PBE+D3(BJ) run on CuInAsCl (No. 160) finished: volume = 19.9 Å³ per atom
DFT-PBEsol run on Hf3Zr3N4O6 (Cm), +0.75% shear strain between [001] and [100] (remark: doubtful) finished: hole mass (harmonic mean over directions) = 1.349 m_e
DFT (LDA) run on Pb3ZrTi2O9 (No. 99) (remark: doubtful: it includes the strain energy of another functional's geometry) finished: formation energy = -2.65 eV per atom
HSE06@PBE run on Cs2PbZnBr6 (No. 25), under an applied pressure of 2 GPa finished: calculated band gap = 2.14 eV
DFT-PBEsol run on ordered Ga0.5In0.5P (No. 12) finished: density of states within about 0.2 eV of the Fermi level = 0.568 states/eV per atom, mean Fermi velocity = 6.647 10⁵ m/s
WC run on PbSiGe2 (No. 115) finished: density of states within about 0.2 eV of the Fermi level = 0.100 states/eV per atom
GFN1-xTB (tight binding) run on GeSi3C (No. 8), (001) plane strained biaxially by +1% finished: density of states within about 0.2 eV of the Fermi level = 0.051 states/eV per atom
PET-MAD-S 1.6 (machine-learned potential) run on Cs2NaInF6 (Fm-3m) finished: lowest optical phonon at the zone centre (negative if imaginary) = 75.51 cm⁻¹
DFT-r2SCAN run on MgH2TeO5 (No. 15) (remark: without LO-TO splitting) finished: highest zone-center phonon = 3336 cm⁻¹
DFT-PBE run on NbBi (I41md), +0.8% biaxial strain in the (001) plane finished: volume = 23.4 Å³ per atom
DFT-PBE run on simple cubic bismuth finished: density of states within about 0.2 eV of the Fermi level = 0.566 states/eV per atom, mean Fermi velocity = 16.38 10⁵ m/s
DFT-PBE run on YTi4Cu3O12 (No. 204), uniaxially strained by +0.8% along [111] finished: lattice constant a = 7.480 Å, density = 5.262 g/cm³, mean distance to the nearest neighbour = 2.012 Å, shortest distance from Cu to its first shell of neighbours = 2.012 Å, longest distance from Cu to its first shell of neighbours = 2.029 Å, mean transverse strain = -0.244 %
DFT-PBE run on TiTa5Ru6 (No. 10), (010) plane strained biaxially by -2% finished: density of states within about 0.4 eV of the Fermi level = 0.624 states/eV per atom, energy relative to the unstrained cell = 16.14 meV/atom, mean in-plane stress, positive in tension = -8.440 GPa
DFT-PBE run on manganese diboride (No. 191), +1.6% (0001) biaxial strain, out-of-plane dimension fixed finished: magnetic moment = 0.00 μB per atom; vs lab value: unstrained MnB2 (AlB2 type, P6/mmm): saturation moment per atom = 0.0833 μB (bulk magnetic measurements)
DFT-PBEsol run on Zn2Sn3O8 (No. 186), (0001) plane strained biaxially by -3% finished: lattice constant a = 6.080 Å, lattice constant c = 9.631 Å, density = 6.623 g/cm³, mean distance to the nearest neighbour = 2.007 Å, shortest distance from O to its first shell of neighbours = 1.963 Å, longest distance from O to its first shell of neighbours = 2.232 Å
DFT-PBEsol run on Ba3Al2Sn2 (No. 71), (001) plane strained biaxially by +1.6% finished: volume = 35.4 Å³ per atom; vs lab value: unstrained Ba3Al2Sn2 (Immm): volume = 35.41 Å³/atom (diffraction)
DFT (LDA) run on PdNi3Si4 (No. 6), +3% (001) biaxial strain, out-of-plane dimension fixed finished: mean distance to the nearest neighbour = 2.315 Å, shortest distance from Si to its first shell of neighbours = 2.254 Å, longest distance from Si to its first shell of neighbours = 2.855 Å
PET-OMat-S (machine-learned potential) run on MgTiGeO5 (No. 38), (100) plane strained biaxially by +1.5% finished: energy relative to the unstrained cell = 5.008 meV/atom, mean in-plane stress, positive in tension = 4.652 GPa
DFT-PBEsol run on Ag3CuIn8 (C222) (remark: doubtful: it includes the strain energy of another functional's geometry) finished: formation energy = -0.04 eV per atom
SevenNet-0 (machine-learned potential) run on molybdenum phosphide (No. 187), uniaxially strained by -1.6% along [0001] finished: energy relative to the unstrained cell = 2.623 meV/atom, uniaxial stress, positive in tension = -3.580 GPa
PET-MAD-S 1.6 (machine-learned potential) run on Mo3N2 (No. 166) finished: volume = 11.2 Å³ per atom
DFT-PBEsol run on CoZnO2 (No. 166), starting from the C2/m structure finished: magnetic moment = 0.75 μB per atom
MS2 run on TiWSi4 (No. 38) finished: density of states within about 0.2 eV of the Fermi level = 0.547 states/eV per atom
DFT-PBEsol run on TaWCN (No. 160) finished: density of states within about 0.2 eV of the Fermi level = 0.323 states/eV per atom, mean Fermi velocity = 6.626 10⁵ m/s
DFT (LDA) run on CaCoNiAs2 (I-4m2), +2% biaxial strain in the (110) plane finished: density of states within about 0.2 eV of the Fermi level = 0.869 states/eV per atom, spin polarisation near the Fermi level = -17.53 %, largest spin moment on one atom = 0.384 μB
rev-vdW-DF2 run on Co2PAsSe6 (No. 8) finished: formation energy = -0.21 eV per atom
DFT-r2SCAN run on GeTi3C3Sn (No. 156) (remark: doubtful: it includes the strain energy of another functional's geometry) finished: formation energy = -0.10 eV per atom
MACE-MPA-0 (machine-learned potential) run on RuFeSe4 (P2/m) finished: volume = 17.9 Å³ per atom
DFT (LDA) run on KLi2BN2 (No. 139), (110) plane strained biaxially by +1.5% finished: volume = 11.3 Å³ per atom
MACE-MPA-0 (machine-learned potential) run on YAl3O6 (R3) finished: bulk modulus = 184 GPa
DFT-r2SCAN run on SnGe9Si6 (P3m1) (remark: doubtful: it includes the strain energy of another functional's geometry) finished: formation energy = 0.06 eV per atom
DFT-r2SCAN run on CdHgS2 (P-4m2) finished: formation energy = -0.49 eV per atom